Computed values

| Compound | Space group | Theory | Remark | Volume [Å3/atom] | measured |
|---|---|---|---|---|---|
| monoclinic Hf₂Al₃NbC₆ | C2 | PBE | - | 11 | - |
| M-type lutetium tantalate | C2/c | SevenNet-l3i5 (machine-learned potential) | - | 12 | LuTaO4 (P2/c): volume 11.92 Å³/atom (diffraction) |
| Sb2Te3 | R-3m | PBE+D3(BJ) | - | 31 | volume 31.24 Å³/atom (diffraction) |
| tetragonal HfZrS₄ | I4̄m2 | PBE | - | 24 | - |
| tetragonal NaLiGaH₂ | I4mm | PBE | - | 13 | - |
| tetragonal Ba₄Sr | I4/m | PET-MAD-S 1.6 (machine-learned potential) | - | 61 | - |
| triclinic In₄AlAs₃PSb | P1 | PBEsol | - | 27 | - |
| orthorhombic Cd₃SSeTe | Imm2 | Stillinger-Weber (force field) | - | 29 | - |
| monoclinic YAl₃P₂N₂ | Cm | vdW-DF-C09 | - | 16 | - |
| Sc3Cu2Ru | P-3m1 | PBE | - | 17 | - |
| In4N3BrCl2 | Cm | MACE-MPA-0 (machine-learned potential) | doubtful: it relaxed to a cell whose proportions differ from the given one's by over 8% | 23 | - |
| trigonal In₆Sb₂AsP₃ | P31m | PBE | - | 30 | - |